Simulation summary

- La₂FeAlO₆ (P4/mmm): vdW-DF-cx density of states within about 0.2 eV of the Fermi level 0.321 states/eV per atom, largest spin moment on one atom 1.106 μB
- ordered Sc₀.₅In₀.₂₅Al₀.₂₅N (I4̄m2), +1.6% isotropic strain within the (100) plane: PBEsol lowest optical phonon at the zone centre (negative if imaginary) -177.3 cm⁻¹, mean electronic relative permittivity 8.718, long-wavelength refractive index (mean over directions) 2.953
- ordered SrHf₀.₅Ti₀.₅O₃ (Amm2), input geometry with Cm symmetry: r2SCAN volume 13.1 Å³ per atom
- SnSiGe2 (P3m1), +3% uniaxial strain along [1-100], other dimensions held: PBE mean distance to the nearest neighbour 2.521 Å, shortest distance from Si to its first shell of neighbours 2.432 Å, longest distance from Si to its first shell of neighbours 2.580 Å
- WMoO6 (P4mm), at 1.5 GPa: LDA volume 13.5 Å³ per atom
- t-zirconia: PBE (remark: doubtful) hole mass (harmonic mean over directions) 1.512 m_e
- magnesium aluminate (I4/mmm): LAK calculated smallest direct gap 0.543 eV
- Pt₃NiSi₄ (Pmc2₁), (001)-plane biaxial strain: +1.5%, cell clamped out of plane: r2SCAN+rVV10 density of states within about 0.4 eV of the Fermi level 0.276 states/eV per atom
- α-tin monoxide: optB88-vdW volume 19.2 Å³ per atom [expt.: volume = 18.13 Å³/atom (296 K, diffraction)]
- HfSSe (P3m1), pressurized to 2 GPa: PBE0 calculated smallest direct gap 3.068 eV
- SnCuO2 (Pm): PBE energy of formation -0.85 eV per atom
- ordered Zn₀.₅Cd₀.₅CuF₄ (Cmme): PBE density 5.243 g/cm³, mean distance to the nearest neighbour 1.978 Å, lattice constant a 7.563 Å, lattice constant b 10.23 Å, lattice constant c 7.477 Å
- BaMn3Fe4O12 (C2/m): PBE+U largest spin moment on one atom 4.230 μB
- ScInN2 (P4/mmm): MACE-MPA-0 (machine-learned potential) volume 12.3 Å³ per atom
- tungsten trioxide (P4̄2₁m): r2SCAN+SOC calculated band gap 1.56 eV [expt.: WO3 (P21/c): band gap = 2.7 eV (n-type)]
- AlInO₃ (R3̄c), (0001)-plane biaxial strain: +2%, cell clamped out of plane: MACE-MPA-0 (machine-learned potential) energy relative to the unstrained cell 12.64 meV/atom, mean in-plane stress, positive in tension 9.431 GPa
- indium monosulfide (P6₃mc): PBEsol energy of formation -0.30 eV per atom [expt.: InS (Pnnm): formation enthalpy = -140.6 kJ/mol (298 K)]
- Pb₂MnHgO₄ (P4/mmm), pressurized to 5 GPa: mBJ net moment 0.00 μB per atom
- CoAuIn₂Al₂ (R3̄m): MACE-MPA-0 (machine-learned potential) energy of formation -0.21 eV per atom
- spinel iron chromium sulfide: LAK net moment 0.29 μB per atom [expt.: saturation moment per atom = 0.227 μB (spinel)]
- Ga₃AlN₃P (Cm): PET-MAD-S 1.6 (machine-learned potential) shear modulus (Hill average) 84.59 GPa, Young's modulus (Hill average) 214.0 GPa
- SnGeSe2, sheet, +2.4% biaxial strain in its plane: PBE hole mass (harmonic mean over directions) 0.345 m_e, energy relative to the unstrained cell 6.724 meV/atom, mean in-plane stress, positive in tension 0.963 N/m
- Fe₂CoPd (P4/mmm): PBEsol lattice constant a 2.693 Å, lattice constant c 6.671 Å, density 9.506 g/cm³, mean distance to the nearest neighbour 2.478 Å
- 1T-TiSe2 (P-3m1), +1.5% biaxial strain in the (0001) plane: PBE+D3(BJ) volume 21.0 Å³ per atom [expt.: unstrained TiSe2 (P-3m1): volume = 21.80 Å³/atom (diffraction)]
- GaAlO3 (Cm), -1% uniaxial strain along [001]: PBEsol lattice constant a 12.13 Å, lattice constant b 2.982 Å, lattice constant c 5.665 Å, density 4.823 g/cm³, mean distance to the nearest neighbour 1.824 Å, shortest distance from Ga to its first shell of neighbours 1.821 Å
- Fe₂Ni₅ (R3̄m), (112̄0)-plane biaxial strain: +1.5%, cell clamped out of plane: r2SCAN density of states within about 0.2 eV of the Fermi level 0.925 states/eV per atom, spin polarisation near the Fermi level -69.84 %, largest spin moment on one atom 2.837 μB
- lithium hexafluorostannate (P3̄1m), uniaxially strained by -0.5% along [112̄0]: PW91 energy relative to the unstrained cell 0.060 meV/atom, uniaxial stress, positive in tension -0.330 GPa
- TiPtS4 (P2/m), on the lattice of ZrPtS4: PBE+D3(BJ) (remark: doubtful: the gap is so narrow that the bands may be inverted) hole mass (harmonic mean over directions) 0.546 m_e
- ordered In₀.₅GaAl₀.₅O₃ (Cm): PBE energy of formation -1.94 eV per atom
- ZrIr₄Zn (F4̄3m), pressurized to 6 GPa: PBE density of states within about 0.2 eV of the Fermi level 0.758 states/eV per atom
- vacancy-ordered double perovskite cesium tin(IV) iodide, uniaxially strained by +1% along [111]: HSE06@PBE calculated smallest direct gap 0.978 eV
- wurtzite GaN (P63mc): PW91 shear modulus (Hill average) 99.60 GPa, Young's modulus (Hill average) 253.5 GPa, elastic constant C11 330.9 GPa, elastic constant C12 130.8 GPa, elastic constant C13 96.92 GPa, elastic constant C33 361.0 GPa [expt.: shear modulus = 123 GPa (isotropic average of measured elastic constants), Young's modulus = 308 GPa (single crystal), C11 = 390 GPa (298 K), C12 = 145 GPa (wurtzite, single crystal, bulk), C13 = 106 GPa (wurtzite), C33 = 398 GPa (wurtzite, single crystal, bulk)]